DFT results

According to PBE+D3, Si₃As₃N (space group P6₃/m, No. 176) (remark: doubtful: the gap is so narrow that the bands may be inverted) has a direction-averaged hole mass mh (harmonic mean) of 0.332 m₀.
According to GGA-PBE, the (010) surface plane of PtPdSi₂ (space group Pmc2₁, No. 26) (film thickness 6.0 Å) has a vacuum work function of 4.96 eV.
According to SevenNet-l3i5 (machine-learned potential), Ge₅SiN₈ (space group R3̄m, No. 166) has a formation energy of -0.14 eV per atom.
According to GGA-PBEsol, SiGe₃ (space group Cmcm, No. 63) has a volume of 22.3 Å³/atom.
According to GGA-PBEsol, the (100) surface plane of TiNbO₄ (space group I4̄m2, No. 119) (film thickness 7.8 Å) has an electronic DOS in a window of about ±0.2 eV centered on the Fermi energy of 0.177 states/eV per atom.
At the r2SCAN0 level, Sc₂Sb₂Se₃Te₃ (space group Pm, No. 6) shows a calculated band gap of 1.49 eV.
According to GGA-PBEsol, the (100) surface plane of barium metatantalate (space group Pbam, No. 55) (film thickness 12.2 Å) has an ionization potential of 5.87 eV.
According to PET-MAD-S 1.6 (machine-learned potential), the (110) surface plane of thortveitite-type zinc pyrovanadate (film thickness 5.0 Å) has a surface energy per unit area of 0.46 J/m².
According to MACE-MPA-0+D3(BJ) (machine-learned potential), NbWReS₆ (space group Cm, No. 8) has a lowest q = 0 optical phonon frequency ν_opt (minus sign if imaginary) of 82.13 1/cm.
According to GGA-PBEsol, Hf₆ZrTiO₁₆ (space group Amm2, No. 38) (remark: doubtful) has a me* of 3.63 m₀.
According to GGA-PBE, the (010) surface plane of HgZn₃S₄ (space group Cm, No. 8) (film thickness 9.8 Å) has an electron affinity (EA) of 4.18 eV.
According to BLYP, rock-salt HfN (space group Fm-3m) has a calculated band gap of 0.00 eV. Experimentally, it has a band gap of 0 eV (a metal, no gap).
According to optB86b-vdW, HfPtGe₂ (space group Pmn2₁, No. 31) (remark: doubtful: it includes the strain energy of another functional's geometry) has a formation energy of -0.51 eV per atom.
At the GGA-PBEsol level, InGa₃N₂As₂ (space group Fmm2, No. 42) shows an average distance from In to its 2 nearest neighbors of 2.271 Å.
According to GGA-PBEsol, the (112̄0) surface plane of NbVC (space group P3m1, No. 156) (film thickness 6.0 Å) has a surface energy per unit area of 3.43 J/m².
According to LDA, WMo₃Te₄SSe₃ (space group Pm, No. 6) has a me* of 0.86 m₀.
At the r²SCAN level, the (110) surface plane of B2 LiHg (film thickness 4.6 Å) shows a vacuum work function of 3.31 eV.
At the LDA level, the (010) surface plane of IrPtSi₂ (space group Pmc2₁, No. 26) (film thickness 12.0 Å) (remark: doubtful) shows an electronic DOS in a window of about ±0.2 eV centered on the Fermi energy of 0.199 states/eV per atom.
According to EAM (force field), the (001) surface plane of AgZr₂ (space group I4/mmm, No. 139) (film thickness 6.1 Å) has a surface energy per unit area of 1.95 J/m².
At the SevenNet-l3i5 (machine-learned potential) level, aluminum tantalate (space group Cmc2₁, No. 36) shows a formation energy of -2.70 eV per atom.
At the GGA-PBE level, the (0001) surface plane of Zr₃C₂ (space group R3̄c, No. 167) (film thickness 10.7 Å) shows a vacuum work function of 4.28 eV.
At the r²SCAN level, an Au_Ni center in MnNiTi₂O₆ (space group R3, No. 146) (on 1 of 4 sublattice sites) shows a substitution energy E_sub of 3.83 eV.
According to GGA-PBEsol, Cd₃Mg₂ZnTe₆ (space group P31m, No. 157) has a calculated band gap of 1.23 eV.
According to r²SCAN, a B_C center (next to 6 Nb) in HfNbAlC (space group P3̄m1, No. 164) (on 1 of 8 sublattice sites) (remark: doubtful: it includes the strain energy of another functional's geometry) has a substitution energy E_sub of 0.27 eV.
At the r²SCAN level, the (110) surface plane of lutetium pyrosilicate (space group C2/m, No. 12) (film thickness 15.9 Å) shows a calculated smallest valence-to-conduction band gap at the same k-point of 4.714 eV. As measured, bulk Lu2Si2O7 (C2/m) has an optical gap of 7.15 eV (10 K, exciton peak in synchrotron VUV luminescence excitation).
According to GGA-PBEsol, the (112̄0) surface plane of Sn₂GeSi (space group R3m, No. 160) (slab thickness 6.4 Å, H-passivated) has a calculated smallest valence-to-conduction band gap at the same k-point of 1.397 eV.
At the GGA-PBE level, the (112̄0) surface plane of Cs₂HF (space group R3̄m, No. 166) (film thickness 8.8 Å) shows an ionization potential of 3.08 eV.
According to rev-vdW-DF2, a sheet of GeBiSbTe4 (space group R3m) (1 layer) has an ionization potential of 5.21 eV.
According to LDA, the (112̄0) surface plane of barium disilicide (space group P6/mmm, No. 191) (film thickness 8.1 Å) has a vacuum work function of 3.42 eV.
According to revPBE+D3(BJ), a B_Si center (site 2 of 2) in GeSi₃O₈ (space group Cmmm, No. 65) (on 1 of 6 sublattice sites) (remark: doubtful: it includes the strain energy of another functional's geometry) has a substitution energy E_sub of 6.02 eV.
At the GGA-PBEsol level, a Cl_O center (site 2 of 2) in a sheet of molybdenum dibromide dioxide (with 25% chlorine) shows a total magnetization of the cell of 1 Bohr magnetons and a maximum atom-resolved spin moment of 0.253 Bohr magnetons.
According to GGA-PBE, the (110) surface plane of rock-salt strontium sulfide (space group Fm3̄m, No. 225) (film thickness 12.9 Å) has an electron affinity (EA) of 1.94 eV.